BaPbP2S6 (space group Pc) | r²SCAN (remark: without LO-TO splitting) | highest zone-center phonon: 596 cm-1
KNaMg$_2$F$_6$ (space group Amm2) | r²SCAN (remark: without LO-TO splitting) | highest zone-center phonon: 529 cm-1
tritin tetraoxide (space group C2/m) | r2SCAN+rVV10 (remark: without LO-TO splitting) | highest zone-center phonon: 711 cm-1 [experiment: Sn3O4 (monoclinic, P21/c): highest zone-centre phonon = 700 cm⁻¹ (film, 295 K, Raman)]
K$_2$TeSe$_2$ (space group Imm2) | r²SCAN (remark: without LO-TO splitting) | highest zone-center phonon: 178 cm-1
LiCN (space group Pnma) | r²SCAN (remark: without LO-TO splitting) | highest zone-center phonon: 2174 cm-1
ErSc$_3$O$_6$ (space group Ibca) | PBEsol (remark: without LO-TO splitting) | highest zone-center phonon: 648 cm-1
fergusonite holmium orthoniobate | r²SCAN (remark: without LO-TO splitting) | highest zone-center phonon: 813 cm-1 [experiment: highest zone-centre phonon = 814 cm⁻¹ (fergusonite, monoclinic, powder, Raman)]
Ba3CaF8 (space group Pm-3m) | r²SCAN (remark: without LO-TO splitting) | highest zone-center phonon: 343 cm-1
WAsSe (space group R$\bar{3}$m) | r²SCAN (remark: without LO-TO splitting) | highest zone-center phonon: 351 cm-1
Na$_2$TiO$_3$ (space group C2/m) | HSE06 (remark: without LO-TO splitting) | highest zone-center phonon: 820 cm-1
1T-zirconium(IV) sulfide | r²SCAN (remark: without LO-TO splitting) | highest zone-center phonon: 327 cm-1 [experiment: highest zone-centre phonon = 332.7 cm⁻¹ (1T trigonal (phase I), powder, Raman scattering)]
BaHAsO$_3$ (space group P2$_1$/m) | r²SCAN (remark: without LO-TO splitting) | highest zone-center phonon: 3662 cm-1
Li$_2$MgO$_2$ (space group P$\bar{3}$m1) | r²SCAN (remark: without LO-TO splitting) | highest zone-center phonon: 627 cm-1
CsLi2Cl3 (space group Imm2) | r²SCAN (remark: without LO-TO splitting) | highest zone-center phonon: 385 cm-1
TiPN3 (space group Amm2) | r²SCAN (remark: without LO-TO splitting) | highest zone-center phonon: 1100 cm-1
Na$_3$LuF$_6$ (space group Cm) | r2SCAN+rVV10 (remark: without LO-TO splitting) | highest zone-center phonon: 439 cm-1
sodium metaaluminate (space group P4/nmm) | r²SCAN (remark: without LO-TO splitting) | highest zone-center phonon: 948 cm-1
indium(II) sulfide (space group I4/mmm) | r²SCAN (remark: without LO-TO splitting) | highest zone-center phonon: 300 cm-1 [experiment: InS (Pnnm): highest zone-centre phonon = 317.6 cm⁻¹ (single crystal, 300 K, Raman scattering)]
NaLiAs$_2$Te$_4$ (space group R$\bar{3}$m) | r2SCAN+rVV10 (remark: without LO-TO splitting) | highest zone-center phonon: 273 cm-1
Tm$_3$ScTe$_6$ (space group C2/m) | r²SCAN (remark: without LO-TO splitting) | highest zone-center phonon: 210 cm-1
PaSnN3 (space group R3c) | r²SCAN (remark: without LO-TO splitting) | highest zone-center phonon: 699 cm-1
Ca$_8$Si$_{19}$O$_{40}$F$_{12}$ (space group P1) | r²SCAN (remark: without LO-TO splitting) | highest zone-center phonon: 1233 cm-1
LaAcO$_3$ (space group P3m1) | r²SCAN (remark: without LO-TO splitting) | highest zone-center phonon: 444 cm-1
SbBO$_4$ (space group I4$_1$/amd) | r²SCAN (remark: without LO-TO splitting) | highest zone-center phonon: 975 cm-1
lithium hexafluoroarsenate(V) (space group R$\bar{3}$) | r²SCAN (remark: without LO-TO splitting) | highest zone-center phonon: 685 cm-1 [experiment: highest zone-centre phonon = 712 cm⁻¹ (powder, infrared absorption)]
GeAsSe (space group Amm2) | r2SCAN+rVV10 (remark: without LO-TO splitting) | highest zone-center phonon: 325 cm-1
Li$_4$Sr$_3$Si$_2$N$_6$ (space group C2/m) | r²SCAN (remark: without LO-TO splitting) | highest zone-center phonon: 850 cm-1
ScBrF$_2$ (space group P4/mmm) | r²SCAN (remark: without LO-TO splitting) | highest zone-center phonon: 454 cm-1
sodium hydrogen phosphoramidate (space group P6$_3$) | r²SCAN (remark: without LO-TO splitting) | highest zone-center phonon: 3088 cm-1
Tl$_2$Ba$_2$O$_5$ (space group Pnma) | r²SCAN (remark: without LO-TO splitting) | highest zone-center phonon: 597 cm-1
K2Ga3Se4 (space group P-6m2) | r2SCAN+rVV10 (remark: without LO-TO splitting) | highest zone-center phonon: 290 cm-1
CsNbMoO$_6$ (space group Ima2) | r²SCAN (remark: without LO-TO splitting) | highest zone-center phonon: 946 cm-1